Calculated properties

Calculations on trigonal ScAlP2 in #156 with r²SCAN yield a V/N of 20.2 Å3/atom.
Calculations on tetragonal Sm2BeGa2O7 in #113 with r²SCAN yield a V/N of 12.4 Å3/atom.
With r²SCAN, we obtain for orthorhombic Mg2GaGe2P5 in #20 a V/N of 21.7 Å3/atom.
With r²SCAN, we obtain for monoclinic CaPbSiO5 in #15 a V/N of 13.0 Å3/atom.
With r²SCAN, we obtain for TlYCdS3 in Cmcm a V/N of 26.1 Å3/atom.
Calculations on monoclinic LiZnBeAlS4 in #4 with r²SCAN yield a V/N of 18.1 Å3/atom.
With HSE06, we obtain for orthorhombic Ba2CaSnTe4 in #40 a V/N of 38.9 Å3/atom.
Calculations on tetragonal YZr4C4N in #139 with PBEsol yield a V/N of 13.0 Å3/atom.
With PBEsol, we obtain for monoclinic Ba2Y2(CN2)5 in #12 a V/N of 15.0 Å3/atom.
With r²SCAN, we obtain for Fe2Al in P-3m1 a V/N of 12.3 Å3/atom.
Calculations on triclinic ZnMo3S4 in #1 with r²SCAN yield a V/N of 17.8 Å3/atom.
Calculations on trigonal MgHfAs2 in #156 with r²SCAN yield a V/N of 23.1 Å3/atom.
Calculations on tetragonal HfZnSi in #139 with r²SCAN yield a V/N of 16.1 Å3/atom.
With r2SCAN+rVV10, we obtain for monoclinic Tl2MgS2 in #15 (spin-restricted) a V/N of 26.4 Å3/atom.
Calculations on orthorhombic vanadyl molybdate in #62 with r2SCANh yield a V/N of 13.2 Å3/atom. As measured, VMoO5 (P4/n) has a volume of 13.30 Å³/atom (diffraction).
With r²SCAN, we obtain for cubic ZrV26 in #229 a V/N of 14.0 Å3/atom.
Calculations on Ca4LaIr2ICl in I4/mcm with r²SCAN yield a V/N of 27.7 Å3/atom.
With r²SCAN, we obtain for hexagonal Sc2Fe3Al in #194 a V/N of 15.3 Å3/atom.
With PBEsol, we obtain for Y5Ni8Rh4 in I-4m2 a V/N of 16.0 Å3/atom.
With r²SCAN, we obtain for hexagonal Ti5Nb4Pt6B18 in #187 a V/N of 10.4 Å3/atom.
Calculations on tetragonal La2YO3TeI in #129 with r²SCAN yield a V/N of 23.3 Å3/atom.
Calculations on K4Sr4BiV3O16 in P1 with r2SCAN+U yield a V/N of 16.0 Å3/atom.
Calculations on Th3As4 in Pnma with r2SCAN+rVV10 yield a V/N of 26.9 Å3/atom.
With r²SCAN, we obtain for tetragonal Sr3Zn2Ga2As2O5 in #139 a V/N of 15.4 Å3/atom.